Calculated properties

Q: What does r²SCAN+SOC give for Li2ThBi2 (space group P-3m1)?
A: The mh* (harmonic average over directions) is 0.259 m_e.

Q: What does TPSS give for tin carbide (SnC) (space group P63mc) ([11-20] axis strained uniaxially by -0.8%)?
A: The mh* (harmonic average over directions) is 0.178 m_e.

Q: What does r2SCAN give for CaPb2Te3 (space group Immm) ([010] axis strained uniaxially by -0.5%)?
A: The mh* (harmonic average over directions) is 0.183 m_e, the E_strain is 0.302 meV/atom and the σ (uniaxial, tension positive) is -0.542 GPa.

Q: What does rev-vdW-DF2 give for SnPSe (space group Pnna)?
A: The mh* (harmonic average over directions) is 0.451 m_e.

Task: estimate the MS0 result for Sr10N4SeS3 (space group P1).
Answer: mh* (harmonic average over directions) 2.265 m_e

Q: What does LDA give for lithium carbodiimide (Li2CN2) (space group I4/mmm) (-0.5% equibiaxial strain in (001))?
A: The mh* (harmonic average over directions) is 1.033 m_e, the E_strain is 0.301 meV/atom and the mean in-plane normal stress in the tension-positive convention is -0.381 GPa.

Q: What does PBEsol give for Ba2MnS3 (space group Pnma) (same cell size and shape as Ba2ZnS3)?
A: The mh* (harmonic average over directions) is 0.761 m_e and the max. atomic spin moment ms is 3.792 μ_B.
In experiments on unstrained Ba2MnS3 (orthorhombic Pnma), the ordered moment is 3.38 μB (single crystal, for Mn, 4 K, single-crystal neutron diffraction).

Q: What does TASK give for chlorine (Cl) (space group Cmce) (pressure: 1.5 GPa) (remark: doubtful)?
A: The mh* (harmonic average over directions) is 1.658 m_e.

Task: estimate the r²SCAN+rVV10 result for fluorine (F) (space group Fmmm) (pressure: 2 GPa) (remark: doubtful).
Answer: mh* (harmonic average over directions) 3.107 m_e

Q: What does r²SCAN+D3(BJ) give for phosphorus (P) (space group R-3m) (pressure: 6 GPa)?
A: The mh* (harmonic average over directions) is 0.622 m_e.
In experiments on P (black phosphorus, Cmce) at ambient pressure, the hole mass is 0.222 m_e (single crystal, cyclotron mass, field perpendicular to ac plane, 1.3-3.2 meV, cyclotron resonance).

Task: estimate the PBEsol result for MgZn3Hg2Te6 (space group C2) (+0.8% biaxial strain in the (001) plane).
Answer: mh* (harmonic average over directions) 0.137 m_e, E_strain 0.593 meV/atom and mean in-plane normal stress in the tension-positive convention 0.390 GPa

Task: estimate the PBEsol result for CdGa2SiO6 (space group R3) (remark: doubtful).
Answer: mh* (harmonic average over directions) 2.082 m_e